Simulation summary

## C6H2F4O2 [P21/c]
DFT-LDA results
CBM effective mass: 0.73 m0

## β-TeO3, -1.6% [0001] uniaxial strain
SG4 results
calculated direct gap E_g,dir: 1.470 eV

## Gd2CuO4 [I4/mmm], under an applied pressure of 8 GPa
r2SCAN meta-GGA results
near-Fermi-level density of states (DOS, window half-width ≈ 0.2 eV): 0.095 states/eV per atom
spin polarisation of the electronic states near the Fermi level: -5.69 %
maximum site-projected spin moment: 6.742 μB

## monoclinic Ba2BiTaO6, +1.5% [001] uniaxial strain
r2SCAN meta-GGA results
calculated direct gap E_g,dir: 2.768 eV
experiment: Ba2BiTaO6 (R-3): band gap 3.2 eV (film, 40 nm, optical absorption)

## tetragonal BiOBr [P4/nmm]
HSE06+D3 results
CBM effective mass: 0.35 m0

## MnNi2Al3 [P4/mmm]
r2SCAN meta-GGA results
remark: not the ground state; doubtful
elastic stiffness coefficient c44: 129.1 GPa
orbital part of the moment on the most strongly magnetic element: 0.015 μB
isotropic Poisson ratio (VRH): 0.257
longitudinal acoustic velocity (polycrystalline average): 6.364 km s⁻¹
isotropic aggregate V_S: 3.638 km s⁻¹
Θ_D (elastic): 519.5 K

## Cu2InAlSe4 [C2]
HSE06 hybrid DFT results
threshold energy for strong absorption (10 per micrometer): 2.613 eV
reflectance at 589 nm: 24.65 %
refractive index n (λ = 589 nm): 2.936
imaginary part of the refractive index at 589 nm: 0.305
refractive index n (λ = 193 nm): 2.273
imaginary part of the refractive index at 193 nm: 1.408

## RuPd4IrSi3 [Amm2]
PBEsol+DMFT results
largest local d moment surviving at long times in the paramagnet: 0.181 μB
instantaneous d-shell moment (maximum over sites): 1.445 μB
mass enhancement m*/m: 1.080

## C10H8N2S [P-1], at 3 GPa
TM results
harmonic average of the effective mass of holes over crystal directions: 2.746 m0

## CdHg3Se2Te2 [Cmm2]
BEEF-vdW results
ΔE_f: -0.2 eV/atom

## ZnTa2O6 [C2], +2.4% biaxial strain in the (001) plane
DFT (PBEsol) results
calculated direct gap E_g,dir: 3.818 eV
experiment: unstrained ZnTa2O6 (Pbcn): band gap 4.36 eV

## MgTiFe4 [F-43m], uniaxial ε_[111] = +1%, ε_⊥ = 0
DFT (PBEsol) results
remark: doubtful
average distance from each atom to its closest neighbor: 2.494 Å
minimum distance from Mg to its nearest neighbors: 2.766 Å
longest Mg–neighbour distance in the first coordination sphere: 2.913 Å

## ScSiO [R-3m]
MS1 results
CBM effective mass: 0.85 m0

## ordered Hf2.5Zr0.5Rh2 [P4/mmm]
optB88-vdW results
remark: doubtful: it includes the strain energy of another functional's geometry
ΔE_f: -0.7 eV/atom

## ilmenite-type ZnSiO3 [R-3], biaxially strained by +1% in the (10-10) plane
HSE06 hybrid DFT results
mean atomic volume: 9 A^3/atom
experiment: unstrained ZnSiO3 (C2/c): volume 11.05 Å³/atom (diffraction)

## CoAu2CuSn4 [P3m1]
DFT (PBEsol) results
mean atomic volume: 20 A^3/atom

## VZnGa [P63/mmc], under an applied pressure of 3 GPa
PBEsol+D3(BJ)-ATM results
magnetic moment per atom: 0.3 μB per atom

## zinc-blende HgSe
PET-MAD-S 1.6 (machine-learned potential) results
longitudinal acoustic velocity (polycrystalline average): 2.839 km s⁻¹
isotropic aggregate V_S: 1.273 km s⁻¹
Θ_D (elastic): 137.9 K
experiment: Debye temperature 151 K

## C40 TiSi2 [P6222]
HISS results
mean atomic volume: 14 A^3/atom
experiment: TiSi2 (Fddd): volume 14.14 Å³/atom (diffraction)

## Ti2Ni3Cu3 [R32]
MACE-MPA-0 (machine-learned potential) results
B_0: 160 GPa

## SnGe4Se4Te [R3m]
rev-vdW-DF2 results
calculated direct gap E_g,dir: 0.396 eV

## SnPtS4 [P2/m]
r2SCAN+rVV10 results
harmonic average of the effective mass of holes over crystal directions: 0.883 m0

## In2BiSe [P4/mmm]
DFT (PBEsol) results
near-Fermi-level density of states (DOS, window half-width ≈ 0.2 eV): 0.365 states/eV per atom
mean carrier speed at the Fermi energy: 9.388 10⁵ m/s

## Sr2AlNbO6 [Fm-3m], +3.6% uniaxial strain along [111], other dimensions held
DD-RSH-CAM results
calculated VBM–CBM gap: 5.8 eV